First-principles data

With r²SCAN, we obtain for TaN (tantalum nitride) [I4₁md] (-2% (001) biaxial strain) a calculated min. direct gap of 1.139 eV.
With PBE, we obtain for RuCo2NiSi8 [R3m] (-3% uniaxial strain along [1-100]) a density of states within about 0.4 eV of the Fermi energy of 0.321 states/eV per atom, a strain energy of 5.376 meV/atom and a uniaxial stress (tension positive) of -4.418 GPa.
With PBE, we obtain for MgVPCl [P4/mmm] (-2.25% biaxial strain in the (001) plane) (remark: doubtful: differences from other cells or methods may come from unequal k-meshes, smearings or other settings) a largest on-site spin moment of 2.372 μ_B.
Calculations on PtNiCu₂ [C2/m] with SevenNet-0 (machine-learned potential) yield a lowest Γ-point phonon frequency excluding acoustic modes (imaginary reported as negative) of 96.17 cm^-1.
With PBE+D3(BJ), we obtain for CuSnO₂ [P4mm] (uniaxially strained by -3% along [100]) a volume of 15 Å^3/atom.
With PBE, we obtain for CoNi₃Si₈ [R3̄m] (strained +1.12% in shear between [11̄00] and [112̄0]) a ⟨dNN⟩ of 2.319 angstrom and a shortest Si–X distance (X in the first shell) of 2.286 angstrom.
With PET-OMat-S (machine-learned potential), we obtain for ScZrIr₄ [F4̄3m] a volume of 17 Å^3/atom.
With PBE, we obtain for YbCrMnBi₂ [P3m1] (+1% (0001) biaxial strain) (remark: 4f moments left out) a density of states within about 0.2 eV of the Fermi energy of 0.497 states/eV per atom, an electron spin polarization in an energy window around EF of -51.64 %, a largest on-site spin moment of 3.903 μ_B, a strain energy of 0.823 meV/atom and an average in-plane stress (tensile positive) of 0.520 GPa.
With mBJ, we obtain for ordered GeS₀.₅Se₀.₅ [R3̄m] (remark: doubtful: the gap is so narrow that the bands may be crossed or inverted) a calculated VBM–CBM gap of 0.0 eV. Experiment gives GeS0.5Se0.5 (alloy, Pnma) a band gap of 1.28 eV (optical absorption).
With LDA, we obtain for BaZnF₄ (barium zinc fluoride) [R3̄m] a volume of 14 Å^3/atom. Experimentally, BaZnF4 (Cmc21) has a volume of 14.93 Å³/atom (290 K, diffraction).
With PBE, we obtain for InGa2N3 [R3] an a-axis length of 5.787 angstrom, a c-axis lattice parameter of 16.31 angstrom, a density of 6.241 g cm⁻³, a ⟨dNN⟩ of 1.999 angstrom, a shortest Ga–X distance (X in the first shell) of 1.941 angstrom and a maximum distance from Ga to its first-shell neighbors of 2.046 angstrom.
With PBEsol, we obtain for ordered Ta₀.₅Nb₀.₅P [Pmm2] (uniaxially strained by -0.8% along [010]) a density of states within about 0.2 eV of the Fermi energy of 0.209 states/eV per atom.
Calculations on CdSiSb2 [P4/mmm] with PBEsol yield a volume of 23 Å^3/atom.
With r2SCAN+D3(BJ), we obtain for wurtzite copper(I) iodide a volume of 27 Å^3/atom. Measurements on it find a volume of 28.51 Å³/atom (diffraction).
Calculations on Mg₂GeSiO₆ [R3] (R3 ordering, 75% unlike pairs) with rigid-ion Morse (force field) yield a volume of 9 Å^3/atom.
Calculations on ferroselite (iron diselenide) with PBE yield a modulus of rigidity (Hill average) of 90.37 GPa, a Young's modulus E in the Hill approximation of 215.2 GPa, a polycrystalline Poisson's ratio ν (Hill average) of 0.191, a vL (polycrystal) of 5.812 km/s and a transverse sound velocity vt of the polycrystalline aggregate of 3.594 km/s.